Relaxed structures from a DFT study of Re on Y's site in YOF (R-3m)

They can include metastable forms and reference structures, such as a clean host or a free molecule. Learned potentials proposed many of the starting structures, and made any amorphous part.

A periodic cell (F22O22ReY21, charge +4), relaxed in r2SCAN with forces of up to 0.25 eV/Å left:
66
Lattice="7.5924 -6.5752 0 -7.5924 -2.1917 6.2998 -1.8981 -7.6711 -6.2998" pbc="T T T"
F -0.105 -8.741 -5.537
Y 3.682 -13.084 -4.781
Y 1.849 -9.866 -4.488
O 2.02 -14.156 -3.881
O 3.797 -11.128 -3.882
O 1.772 -7.621 -3.902
O -0.107 -10.9 -3.834
O -1.938 -7.563 -3.82
O -0.009 -13.203 -2.255
O 1.988 -9.872 -2.286
O 5.703 -9.769 -2.339
O -1.885 -9.37 -2.027
Re -1.896 -7.622 -1.959
O -3.47 -6.819 -1.952
O -0.313 -6.831 -2.019
Y 5.709 -7.61 -1.797
Y 3.876 -10.845 -1.652
Y -5.765 -7.775 -1.665
Y -0.01 -4.275 -1.687
Y -3.962 -11.029 -1.607
Y 0.165 -11.041 -1.61
Y 1.998 -7.744 -1.621
F 2.066 -12.117 -0.8
F -1.925 -11.835 -0.843
F 1.745 -5.546 -0.821
F -7.59 -8.804 -0.679
F -1.857 -5.312 -0.679
F -0.002 -2.195 -0.69
F -5.781 -12.024 -0.627
F 3.848 -8.753 -0.641
F -4.073 -8.983 -0.542
F 0.304 -8.977 -0.54
F -1.868 -7.712 0.037
F -1.907 -14.219 0.619
F 0.032 -11.227 0.721
F -5.771 -7.612 0.7
F 5.786 -7.621 0.709
F 3.668 -4.377 0.684
F 0.051 -4.333 0.721
F -3.846 -11.124 0.839
F 2.034 -7.562 0.778
F -3.754 -4.331 0.765
Y -7.536 -8.724 1.569
Y 0 -2.264 1.6
Y -3.849 -8.817 1.746
Y 0.042 -8.77 1.716
Y -1.899 -12.072 1.75
Y 3.82 -8.741 1.775
Y -5.663 -5.495 1.753
Y 1.873 -5.476 1.803
Y -1.91 -5.412 1.764
O -1.884 -9.796 2.192
O -3.74 -6.638 2.228
O -0.069 -6.571 2.238
O 1.888 -9.866 2.259
O -7.622 -6.739 2.434
O -1.78 -3.208 2.438
O -3.805 -8.802 4.015
O -0.001 -8.732 4.008
O -5.697 -5.472 3.977
O -1.977 -5.475 4.026
O -3.861 -2.22 3.976
Y -3.85 -6.606 4.525
Y -0.056 -6.552 4.523
Y -5.73 -3.292 4.524
F -1.959 -7.639 5.589

A periodic cell (F22O22ReY21, charge +3, atomic moments summing to 1 μB), relaxed in r2SCAN with forces of up to 0.29 eV/Å left:
66
Lattice="7.5924 -6.5752 0 -7.5924 -2.1917 6.2998 -1.8981 -7.6711 -6.2998" pbc="T T T"
F -0.058 -8.758 -5.555
Y 3.733 -13.112 -4.663
Y -1.9 -9.876 -4.669
Y 1.867 -9.86 -4.504
O 1.974 -14.167 -3.904
O 3.797 -11.068 -3.916
O -1.922 -7.589 -3.879
O 1.837 -7.631 -3.938
O -0.121 -10.897 -3.85
O 1.973 -9.876 -2.297
O 5.706 -9.798 -2.294
O 0.004 -13.183 -2.238
O -0.239 -6.782 -2.171
O -3.539 -6.749 -2.119
O -1.871 -9.33 -1.972
Re -1.901 -7.58 -1.925
Y 5.701 -7.617 -1.768
Y 3.859 -10.885 -1.681
Y -5.736 -7.751 -1.667
Y 1.961 -7.721 -1.658
Y 0.001 -4.323 -1.696
Y -3.934 -10.996 -1.612
Y 0.14 -11.006 -1.619
F 2.034 -12.079 -0.756
F -1.917 -11.838 -0.842
F -1.864 -5.506 -0.789
F 1.779 -5.525 -0.776
F 3.807 -8.765 -0.66
F 0.005 -2.199 -0.669
F -5.744 -12.022 -0.641
F -7.579 -8.796 -0.648
F 0.329 -8.952 -0.525
F -4.076 -8.948 -0.547
F -1.883 -7.745 0.146
F -1.885 -14.186 0.638
F 0.021 -11.178 0.719
F -5.758 -7.607 0.719
F 5.738 -7.647 0.7
F 3.684 -4.362 0.714
F -3.689 -4.334 0.739
F -0.015 -4.338 0.705
F -3.817 -11.091 0.809
F 2.017 -7.564 0.781
Y -3.822 -8.794 1.742
Y 0.036 -8.761 1.726
Y -7.55 -8.742 1.658
Y -1.89 -12.066 1.768
Y 3.815 -8.734 1.771
Y -5.671 -5.499 1.767
Y 1.879 -5.467 1.811
Y -1.895 -5.412 1.798
O -1.878 -9.81 2.233
O 1.894 -9.868 2.259
O -3.736 -6.614 2.255
O -0.054 -6.569 2.266
O -7.596 -6.679 2.41
O -1.776 -3.203 2.449
O -3.795 -8.783 4.029
O 0 -8.734 4.029
O -5.691 -5.474 4.002
O -1.954 -5.476 4.045
O -3.86 -2.211 3.981
Y -5.723 -3.287 4.539
Y -3.831 -6.6 4.556
Y -0.032 -6.552 4.559
F -1.938 -7.64 5.653

A periodic cell (F22O22ReY21, charge +1, atomic moments summing to 2.9 μB), relaxed in r2SCAN with forces of up to 0.13 eV/Å left:
66
Lattice="7.5924 -6.5752 0 -7.5924 -2.1917 6.2998 -1.8981 -7.6711 -6.2998" pbc="T T T"
F -0.065 -8.77 -5.562
Y 3.73 -13.12 -4.609
Y -1.879 -9.877 -4.55
Y 1.878 -9.867 -4.54
O 3.778 -11.008 -3.985
O -2.001 -7.64 -3.955
O 1.852 -7.641 -3.978
O 1.941 -14.194 -3.92
O -0.012 -10.957 -3.935
O -0.027 -13.179 -2.257
O -5.737 -9.871 -2.296
O 1.946 -9.869 -2.319
O 5.681 -9.794 -2.344
O -1.726 -9.627 -2.202
O -0.213 -6.856 -2.194
O -3.684 -6.592 -2.153
Re -2.016 -7.652 -1.946
Y -3.848 -10.964 -1.682
Y 0.059 -10.948 -1.674
Y 3.822 -10.912 -1.7
Y -5.73 -7.692 -1.678
Y 1.886 -7.721 -1.686
Y 5.677 -7.639 -1.749
Y -0.041 -4.363 -1.684
F -1.936 -11.965 -0.754
F 1.778 -5.525 -0.79
F -5.715 -12.018 -0.658
F 1.94 -12.049 -0.698
F -3.926 -8.857 -0.668
F 3.786 -8.781 -0.662
F -0.023 -2.221 -0.672
F -7.591 -8.79 -0.64
F -1.884 -5.165 -0.58
F 0.343 -8.98 -0.485
F -1.896 -7.622 0.217
F -1.896 -14.219 0.668
F -0.018 -11.147 0.749
F -3.815 -11.005 0.749
F 5.688 -7.668 0.692
F -5.745 -7.647 0.713
F 3.705 -4.398 0.664
F 1.998 -7.572 0.764
F -3.831 -4.344 0.782
F 0.071 -4.349 0.757
Y -1.907 -12.061 1.743
Y -7.611 -8.783 1.735
Y -3.829 -8.778 1.724
Y 0.002 -8.758 1.726
Y -1.913 -5.447 1.731
Y 3.792 -8.747 1.768
Y -5.705 -5.489 1.767
Y 1.879 -5.476 1.791
O -1.903 -9.795 2.233
O 1.859 -9.852 2.299
O -3.768 -6.608 2.261
O -0.065 -6.585 2.278
O -7.606 -6.684 2.405
O -1.839 -3.25 2.375
O -3.813 -8.781 4.017
O -0.021 -8.749 4.045
O -5.703 -5.473 4.013
O -1.947 -5.472 4.03
Y -3.828 -6.592 4.551
Y -0.041 -6.562 4.568
Y -5.729 -3.285 4.564
F -1.935 -7.65 5.651

A periodic cell (F22O22ReY21, atomic moments summing to 3.8 μB), relaxed in r2SCAN with forces of up to 0.15 eV/Å left:
66
Lattice="7.5924 -6.5752 0 -7.5924 -2.1917 6.2998 -1.8981 -7.6711 -6.2998" pbc="T T T"
F -0.054 -8.771 -5.572
Y 3.75 -13.153 -4.59
Y 1.904 -9.874 -4.552
Y -1.889 -9.887 -4.519
O 0.023 -10.955 -3.963
O 3.794 -11.037 -3.975
O 1.892 -7.659 -4.008
O -1.903 -7.602 -3.963
O 5.684 -9.794 -2.371
O -0.029 -13.18 -2.288
O 1.951 -9.864 -2.315
O -1.899 -9.846 -2.278
O -3.789 -6.674 -2.199
O -0.001 -6.681 -2.206
Re -1.899 -7.434 -1.975
Y 5.7 -7.653 -1.76
Y 3.816 -10.956 -1.72
Y -3.793 -10.933 -1.722
Y -0.002 -10.938 -1.712
Y -5.721 -7.717 -1.705
Y 1.927 -7.713 -1.698
Y -0.012 -4.369 -1.709
F 1.905 -12.054 -0.727
F -5.72 -12.038 -0.661
F -1.909 -12.04 -0.703
F -7.579 -8.797 -0.651
F 3.829 -8.795 -0.66
F 1.875 -5.472 -0.717
F -0.011 -2.225 -0.695
F -4.05 -8.933 -0.559
F 0.241 -8.936 -0.558
F -1.885 -5.04 -0.54
F -1.903 -7.497 0.198
F -1.886 -14.243 0.668
F -0.01 -11.091 0.736
F 5.738 -7.654 0.702
F -5.756 -7.61 0.719
F 1.968 -7.613 0.717
F -3.888 -4.384 0.749
F 3.772 -4.393 0.686
F -3.783 -11.061 0.756
F 0.095 -4.351 0.765
Y -1.9 -12.07 1.725
Y -7.557 -8.759 1.721
Y -3.818 -8.78 1.707
Y 0.02 -8.766 1.702
Y 3.791 -8.774 1.741
Y -5.704 -5.485 1.744
Y -1.909 -5.463 1.715
Y 1.892 -5.48 1.76
O -1.892 -9.778 2.217
O 1.86 -9.855 2.291
O -3.762 -6.614 2.267
O -0.05 -6.599 2.26
O 3.815 -6.561 2.324
O -1.896 -3.285 2.293
O -7.603 -6.638 2.364
O -3.793 -8.783 4.02
O -0.004 -8.759 4.027
O -5.683 -5.48 3.992
O -1.916 -5.474 4.017
O -3.835 -2.217 3.971
Y -3.8 -6.581 4.553
Y -0.026 -6.569 4.557
Y -5.71 -3.295 4.565
F -1.917 -7.659 5.636

A periodic cell (F22O22ReY21, charge +1, atomic moments summing to 2.9 μB), relaxed in r2SCAN with forces of up to 0.16 eV/Å left:
66
Lattice="7.5924 -6.5752 0 -7.5924 -2.1917 6.2998 -1.8981 -7.6711 -6.2998" pbc="T T T"
F -0.047 -8.773 -5.58
Y 3.736 -13.127 -4.634
Y -1.871 -9.865 -4.575
Y 1.894 -9.87 -4.557
O 3.792 -11.032 -3.981
O -1.975 -7.612 -3.988
O 1.879 -7.647 -4.005
O 1.945 -14.196 -3.945
O -0.016 -10.95 -3.947
O 5.691 -9.801 -2.351
O -0.02 -13.179 -2.277
O 1.958 -9.87 -2.338
O -1.739 -9.585 -2.217
O -0.15 -6.863 -2.209
O -3.688 -6.641 -2.158
Re -1.988 -7.615 -1.982
Y 5.692 -7.641 -1.767
Y -3.838 -10.951 -1.7
Y 0.063 -10.939 -1.692
Y 3.827 -10.921 -1.713
Y -5.728 -7.704 -1.694
Y 1.911 -7.723 -1.703
Y -0.021 -4.369 -1.699
F -1.919 -11.945 -0.792
F 1.804 -5.515 -0.788
F -5.702 -12.012 -0.678
F 1.947 -12.044 -0.726
F -7.574 -8.796 -0.657
F 3.804 -8.793 -0.677
F -0.009 -2.221 -0.685
F -4.021 -8.922 -0.608
F -1.874 -5.21 -0.622
F 0.348 -8.984 -0.503
F -1.923 -7.649 0.174
F -1.879 -14.199 0.636
F -0.009 -11.153 0.734
F 5.703 -7.666 0.674
F -5.755 -7.618 0.706
F 2.005 -7.578 0.744
F 3.719 -4.386 0.654
F 0.069 -4.349 0.737
F -3.786 -11.052 0.752
F -3.814 -4.354 0.761
Y -1.894 -12.068 1.734
Y -7.58 -8.779 1.713
Y -3.81 -8.779 1.704
Y 0.015 -8.763 1.708
Y 3.8 -8.748 1.744
Y -1.903 -5.444 1.718
Y -5.695 -5.493 1.75
Y 1.887 -5.474 1.77
O -1.888 -9.8 2.222
O -3.754 -6.609 2.248
O 1.869 -9.857 2.276
O -0.057 -6.587 2.251
O -7.6 -6.685 2.399
O -1.825 -3.247 2.355
O -3.797 -8.781 4.009
O -0.007 -8.749 4.028
O -5.689 -5.476 3.996
O -1.933 -5.466 4.01
O -3.836 -2.204 3.966
Y -3.812 -6.589 4.534
Y -0.032 -6.561 4.546
Y -5.715 -3.287 4.544
F -1.924 -7.645 5.635

A periodic cell (F22O22ReY21, charge +1, atomic moments summing to 2.9 μB), relaxed in r2SCAN with forces of up to 0.17 eV/Å left:
66
Lattice="7.5924 -6.5752 0 -7.5924 -2.1917 6.2998 -1.8981 -7.6711 -6.2998" pbc="T T T"
F -0.007 -8.804 -5.595
Y 3.811 -13.18 -4.585
Y -1.897 -9.891 -4.576
Y 1.9 -9.877 -4.535
O 1.949 -14.216 -3.978
O -1.802 -7.659 -3.965
O 1.874 -7.634 -3.987
O 3.808 -11.082 -3.93
O -0.03 -10.937 -3.911
O 5.701 -9.793 -2.361
O 0.001 -13.194 -2.289
O 1.959 -9.852 -2.296
O -2.055 -9.665 -2.231
O -3.557 -6.848 -2.202
O -0.107 -6.591 -2.181
Re -1.774 -7.686 -1.959
Y 5.712 -7.639 -1.773
Y -3.853 -10.972 -1.712
Y 0.055 -10.986 -1.702
Y 3.861 -10.943 -1.708
Y -5.667 -7.745 -1.715
Y 1.942 -7.681 -1.714
Y -0.004 -4.335 -1.706
F 1.987 -12.091 -0.846
F -1.892 -11.975 -0.764
F -5.701 -12.041 -0.679
F 0.097 -8.85 -0.715
F -7.556 -8.804 -0.661
F 3.838 -8.782 -0.682
F 1.889 -5.486 -0.731
F -0.005 -2.193 -0.692
F -1.879 -5.155 -0.591
F -4.119 -9.002 -0.524
F -1.908 -7.641 0.204
F -1.874 -14.229 0.652
F 0.045 -11.069 0.667
F 5.752 -7.664 0.71
F -5.744 -7.576 0.696
F 1.953 -7.642 0.688
F -3.868 -4.378 0.721
F 3.766 -4.367 0.709
F 0.103 -4.345 0.724
F -3.792 -11.11 0.789
Y -1.888 -12.069 1.725
Y -3.8 -8.78 1.701
Y 0.024 -8.765 1.68
Y 3.801 -8.774 1.724
Y -7.54 -8.731 1.683
Y -1.895 -5.468 1.702
Y -5.679 -5.482 1.753
Y 1.907 -5.479 1.755
O -1.874 -9.803 2.208
O -0.031 -6.594 2.235
O 1.866 -9.855 2.27
O -7.589 -6.61 2.348
O -3.746 -6.614 2.26
O -1.875 -3.305 2.294
O -3.836 -2.226 3.941
O -3.78 -8.781 4.007
O 0.002 -8.747 3.994
O -5.669 -5.476 3.989
O -1.904 -5.494 4.009
Y -0.011 -6.568 4.54
Y -3.785 -6.585 4.558
Y -5.707 -3.289 4.55
F -1.908 -7.67 5.649

A periodic cell (F44O44ReY43, charge +2, atomic moments summing to 2 μB), relaxed in r2SCAN:
132
Lattice="-1.8981 -1.0959 12.5995 -11.3886 2.1917 -6.2998 3.7962 -10.9587 -6.2998" pbc="T T T"
O -7.584 -8.771 -10.277
O -7.588 -4.336 -8.637
O -5.971 -7.84 -8.485
Re -7.585 -8.769 -8.269
Y -3.729 -8.837 -7.994
Y -5.721 -5.41 -7.998
F -3.903 -6.65 -7.122
F -1.888 -9.884 -6.997
F -9.462 -3.265 -7.003
F -7.586 -6.339 -6.944
F -7.578 -8.771 -6.121
F -1.944 -5.528 -5.669
F 0.019 -8.792 -5.633
F -3.717 -8.729 -5.6
F -5.618 -5.453 -5.609
F -9.545 -5.435 -5.607
F -7.63 -2.146 -5.581
F -9.502 1.113 -5.619
Y 1.89 -9.848 -4.667
Y -5.659 -9.871 -4.624
Y -3.787 -6.582 -4.576
Y 0.006 -6.587 -4.567
Y -7.572 -6.547 -4.621
Y -5.674 -3.285 -4.562
Y -7.583 -0.005 -4.564
Y -1.876 -9.863 -4.55
Y -9.482 -3.28 -4.542
O -5.724 -7.697 -4.082
O -1.86 -7.675 -3.999
O 1.904 -7.741 -3.97
O -7.583 -4.384 -4.03
O -3.774 -4.387 -3.999
O -5.673 -1.099 -4.018
O -9.557 -1.056 -3.94
O -5.682 -9.857 -2.323
O -1.896 -9.884 -2.287
O -7.564 -6.573 -2.315
O -3.792 -6.597 -2.33
O 0.028 -6.565 -2.284
O -9.446 -3.288 -2.272
O -5.676 -3.297 -2.293
O -1.877 -3.284 -2.307
O -7.531 -0.04 -2.328
O -3.767 -0.001 -2.305
O 2.192 -10.019 -2.186
O -11.373 0.324 -2.176
Y -9.456 -7.671 -1.794
Y -5.679 -7.676 -1.778
Y 0.002 -4.38 -1.765
Y -1.88 -1.1 -1.778
Y -1.88 -7.677 -1.743
Y 1.935 -7.592 -1.7
Y -7.563 -4.405 -1.739
Y -3.774 -4.394 -1.74
Y -9.394 -1.112 -1.688
Y -5.64 -1.117 -1.741
F 0.117 -8.83 -0.813
F -7.583 -8.772 -0.702
F -3.784 -8.76 -0.683
F -9.483 -5.508 -0.695
F -5.651 -5.482 -0.676
F -1.898 -5.487 -0.695
F -7.549 -2.184 -0.662
F -3.761 -2.199 -0.688
F 0.017 -2.183 -0.684
F -9.262 0.977 -0.644
F -0.032 -10.915 0.694
F -9.469 -7.706 0.675
F -5.706 -7.685 0.665
F -1.828 -7.692 0.66
F -7.59 -4.439 0.699
F -3.743 -4.359 0.73
F 0.014 -4.375 0.668
F -9.494 -1.153 0.689
F -5.617 -1.078 0.719
F -1.866 -1.084 0.68
Y -7.554 -8.757 1.635
Y 0.011 -2.223 1.638
Y -3.788 -8.774 1.733
Y 0.019 -8.767 1.716
Y -9.476 -5.48 1.726
Y -5.678 -5.487 1.737
Y -1.881 -5.485 1.745
Y -11.385 -2.189 1.708
Y -7.581 -2.196 1.734
Y -3.786 -2.196 1.735
O 1.967 -9.883 2.214
O -11.376 0.058 2.214
O -1.901 -9.856 2.281
O -7.578 -6.658 2.347
O -3.785 -6.594 2.275
O 0.006 -6.554 2.31
O -9.482 -3.289 2.277
O -5.695 -3.303 2.27
O -7.579 0.003 2.265
O -5.751 -9.824 2.354
O -1.811 -3.256 2.355
O -3.707 0.043 2.357
O -3.778 -8.791 4.015
O 0.037 -8.78 3.963
O -5.701 -5.476 4.015
O -1.918 -5.491 4.017
O -11.398 -2.159 3.955
O -7.591 -2.18 4.003
O -3.837 -2.221 3.971
Y -1.872 -9.863 4.538
Y -9.498 -3.247 4.543
Y -11.378 0.022 4.502
Y -3.8 -6.602 4.554
Y 0.016 -6.581 4.557
Y -5.717 -3.296 4.555
Y -1.968 -3.311 4.604
Y -3.835 -0.062 4.604
Y -7.605 0.011 4.554
F 0.009 -4.284 5.485
F 0.027 -10.956 5.61
F -1.861 -7.689 5.607
F -7.638 -4.38 5.606
F -3.792 -4.381 5.602
F -2.089 -1.214 5.643
F -9.512 -1.081 5.6
F -5.689 -1.095 5.615
F 0.025 -6.563 6.973
F -5.702 -3.307 6.961
F -1.874 -3.35 6.985
F -7.633 0.01 7.001
Y -3.796 -4.396 8.02
Y -5.691 -1.097 8.024
Y -1.906 -1.105 7.971
O -3.784 -2.198 8.546
O -1.904 -5.511 8.564
O -1.892 -1.095 10.273

A periodic cell (F44O44ReY43, atomic moments summing to 3.8 μB), relaxed in r2SCAN:
132
Lattice="-1.8981 -1.0959 12.5995 -11.3886 2.1917 -6.2998 3.7962 -10.9587 -6.2998" pbc="T T T"
O -7.556 -8.792 -10.334
O -5.695 -7.634 -8.599
O -7.579 -4.364 -8.624
Re -7.119 -9.044 -8.433
Y -3.738 -8.768 -8.023
Y -5.722 -5.447 -8.008
F -1.888 -9.869 -6.988
F -3.799 -6.594 -7.001
F -9.469 -3.306 -6.977
F -7.562 -6.412 -6.916
F -3.801 -8.79 -5.632
F 0.008 -8.783 -5.604
F -9.519 -5.483 -5.584
F -5.631 -5.463 -5.589
F -1.897 -5.487 -5.614
F -7.59 -2.191 -5.599
F -9.491 1.088 -5.611
F -7.596 -8.767 -5.499
Y -7.586 -6.611 -4.597
Y -3.779 -6.575 -4.557
Y 0.011 -6.592 -4.556
Y -9.473 -3.328 -4.569
Y -5.682 -3.298 -4.552
Y -7.592 -0.008 -4.558
Y -5.714 -9.853 -4.545
Y -1.896 -9.879 -4.547
Y 1.872 -9.854 -4.534
O -5.66 -7.664 -3.999
O -1.891 -7.687 -4.01
O 1.917 -7.667 -4.026
O -7.576 -4.399 -4.008
O -3.776 -4.383 -3.987
O -9.499 -1.119 -3.999
O -5.7 -1.095 -3.993
O -5.688 -9.866 -2.282
O -1.878 -9.88 -2.283
O 1.881 -9.86 -2.328
O -7.577 -6.596 -2.289
O -3.768 -6.58 -2.281
O 0.02 -6.607 -2.286
O -9.474 -3.313 -2.289
O -5.68 -3.297 -2.28
O -1.876 -3.297 -2.278
O -11.423 -0.024 -2.301
O -7.603 0.003 -2.266
O -3.787 -0.012 -2.286
Y -9.486 -7.681 -1.74
Y -5.669 -7.67 -1.747
Y -1.871 -7.693 -1.731
Y 1.945 -7.737 -1.727
Y -7.573 -4.416 -1.739
Y -3.773 -4.393 -1.726
Y 0.017 -4.425 -1.743
Y -9.462 -1.16 -1.729
Y -5.679 -1.108 -1.729
Y -1.881 -1.099 -1.742
F -7.57 -8.774 -0.681
F -3.782 -8.778 -0.678
F 0.01 -8.78 -0.668
F -9.481 -5.499 -0.684
F -5.68 -5.489 -0.682
F -1.882 -5.493 -0.672
F -7.59 -2.206 -0.695
F -3.778 -2.195 -0.677
F 0.017 -2.218 -0.684
F -9.569 1.134 -0.65
F -0.022 -10.943 0.716
F -9.471 -7.708 0.698
F -5.674 -7.671 0.679
F -1.896 -7.681 0.698
F -7.585 -4.391 0.679
F -3.789 -4.394 0.695
F 0.012 -4.41 0.682
F -9.477 -1.081 0.664
F -5.7 -1.105 0.678
F -1.858 -1.101 0.698
Y -3.772 -8.774 1.737
Y 0.005 -8.777 1.742
Y -7.525 -8.721 1.659
Y -9.484 -5.477 1.725
Y -5.687 -5.469 1.745
Y -1.902 -5.5 1.75
Y -0.007 -2.283 1.66
Y -11.387 -2.203 1.736
Y -7.593 -2.188 1.737
Y -3.797 -2.201 1.732
O -5.69 -9.853 2.299
O -1.9 -9.87 2.309
O 1.886 -9.862 2.309
O -7.573 -6.582 2.286
O -3.8 -6.586 2.303
O -0.005 -6.575 2.309
O -9.484 -3.28 2.277
O -5.701 -3.29 2.286
O -1.886 -3.307 2.29
O -11.38 -0.031 2.302
O -7.592 -0.002 2.299
O -3.799 -0.024 2.279
O -3.785 -8.775 4.016
O 0 -8.77 4.021
O -5.697 -5.473 4.019
O -1.91 -5.486 4.026
O -11.383 -2.211 4.013
O -7.592 -2.194 4.01
O -3.811 -2.217 3.983
Y -1.879 -9.874 4.575
Y -3.802 -6.575 4.578
Y -0.005 -6.585 4.572
Y -9.49 -3.291 4.563
Y -5.699 -3.283 4.569
Y -1.942 -3.283 4.593
Y -11.378 -0.016 4.556
Y -7.573 -0.005 4.57
Y -3.725 -0.014 4.579
F 0.007 -10.969 5.613
F -1.899 -7.683 5.623
F -7.602 -4.381 5.624
F -3.805 -4.382 5.628
F 0.015 -4.375 5.592
F -9.486 -1.101 5.626
F -5.688 -1.112 5.626
F -2.024 -1.205 5.684
F 0.007 -6.572 6.975
F -1.882 -3.35 7.011
F -5.698 -3.296 7
F -7.593 -0.006 6.998
Y -3.783 -4.389 8.05
Y -5.682 -1.103 8.037
Y -1.874 -1.088 8.005
O -1.891 -5.509 8.601
O -3.786 -2.2 8.592
O -1.88 -1.107 10.317

A periodic cell (F44O44ReY43, charge -2, atomic moments summing to 1.9 μB), relaxed in r2SCAN:
132
Lattice="-1.8981 -1.0959 12.5995 -11.3886 2.1917 -6.2998 3.7962 -10.9587 -6.2998" pbc="T T T"
O -7.648 -8.71 -10.391
Re -6.763 -9.262 -8.617
O -5.628 -7.597 -8.6
O -7.567 -4.362 -8.616
Y -3.799 -8.832 -8.061
Y -5.718 -5.482 -8.014
F -1.866 -9.88 -6.97
F -3.771 -6.589 -6.968
F -9.461 -3.293 -6.969
F -7.577 -6.382 -6.895
F -9.45 1.075 -5.672
F -3.77 -8.775 -5.602
F -0.003 -8.762 -5.6
F -9.533 -5.484 -5.576
F -5.621 -5.473 -5.579
F -1.88 -5.481 -5.597
F -7.548 -2.211 -5.619
F -7.591 -8.765 -5.395
Y -1.895 -9.88 -4.551
Y -7.582 -6.615 -4.594
Y -3.768 -6.584 -4.558
Y -9.472 -3.323 -4.566
Y -5.673 -3.301 -4.561
Y -5.707 -9.853 -4.538
Y 1.862 -9.846 -4.508
Y 0.023 -6.583 -4.543
Y -7.601 0.003 -4.532
O -5.646 -7.659 -3.979
O -1.879 -7.681 -3.99
O 1.927 -7.625 -4.032
O -7.566 -4.403 -4.014
O -3.759 -4.389 -3.987
O -9.441 -1.179 -4.047
O -5.662 -1.115 -4.011
O 1.671 -9.74 -2.35
O -5.68 -9.868 -2.267
O -1.894 -9.876 -2.278
O -7.578 -6.593 -2.285
O -3.766 -6.581 -2.271
O 0.018 -6.587 -2.269
O -9.468 -3.31 -2.296
O -5.669 -3.315 -2.291
O -1.871 -3.293 -2.276
O -11.42 -0.113 -2.276
O -7.481 -0.064 -2.268
O -3.768 -0.012 -2.285
Y -9.428 -1.08 -1.763
Y -9.488 -7.673 -1.725
Y -5.674 -7.67 -1.727
Y -1.867 -7.691 -1.718
Y 1.936 -7.72 -1.719
Y -7.58 -4.401 -1.746
Y -3.769 -4.399 -1.727
Y 0.025 -4.405 -1.718
Y -5.642 -1.13 -1.73
Y -1.866 -1.094 -1.726
F -7.571 -8.773 -0.688
F -3.777 -8.775 -0.675
F -9.476 -5.474 -0.694
F -5.679 -5.488 -0.685
F -1.882 -5.483 -0.672
F -7.571 -2.227 -0.69
F -3.774 -2.218 -0.687
F 0.026 -2.203 -0.69
F -0.055 -8.748 -0.607
F -9.486 1.08 -0.535
F -0.033 -10.933 0.728
F -9.472 -7.657 0.665
F -5.67 -7.668 0.677
F -1.916 -7.65 0.716
F -7.578 -4.397 0.674
F -3.792 -4.404 0.686
F 0.012 -4.4 0.685
F -9.464 -1.119 0.692
F -5.704 -1.124 0.67
F -1.892 -1.114 0.67
Y -7.557 -8.805 1.7
Y -3.767 -8.764 1.745
Y -9.467 -5.49 1.728
Y -5.696 -5.496 1.748
Y -11.367 -2.208 1.732
Y -7.585 -2.198 1.729
Y -3.783 -2.21 1.732
Y 0.064 -2.186 1.724
Y -0.006 -8.763 1.758
Y -1.893 -5.466 1.76
O -5.609 -9.858 2.251
O -1.896 -9.869 2.317
O 1.869 -9.847 2.32
O -7.576 -6.586 2.282
O -3.796 -6.571 2.311
O -0.012 -6.567 2.315
O -9.47 -3.289 2.287
O -5.7 -3.311 2.282
O -1.89 -3.292 2.289
O -3.833 -0.052 2.261
O -11.374 -0.043 2.31
O -7.586 -0.011 2.305
O -3.78 -8.773 4.02
O -0.007 -8.756 4.038
O -5.691 -5.487 4.022
O -1.908 -5.482 4.031
O -11.367 -2.213 4.02
O -7.577 -2.203 4.009
O -3.818 -2.229 3.981
Y -1.894 -9.868 4.584
Y -3.802 -6.591 4.579
Y 0.006 -6.557 4.577
Y -9.474 -3.299 4.57
Y -5.688 -3.3 4.562
Y -1.922 -3.271 4.587
Y -11.374 -0.017 4.561
Y -7.571 -0.014 4.579
Y -3.751 -0.012 4.579
F 0.003 -10.961 5.61
F -1.897 -7.672 5.635
F -7.576 -4.392 5.624
F -3.8 -4.391 5.635
F 0.025 -4.398 5.622
F -9.458 -1.113 5.618
F -5.685 -1.129 5.626
F -2.069 -1.203 5.7
F 0.011 -6.567 6.979
F -1.874 -3.35 7.019
F -5.676 -3.308 6.995
F -7.554 -0.016 6.981
Y -5.677 -1.104 8.039
Y -1.866 -1.08 8.002
Y -3.77 -4.386 8.052
O -1.88 -5.499 8.614
O -3.777 -2.2 8.595
O -1.875 -1.099 10.314
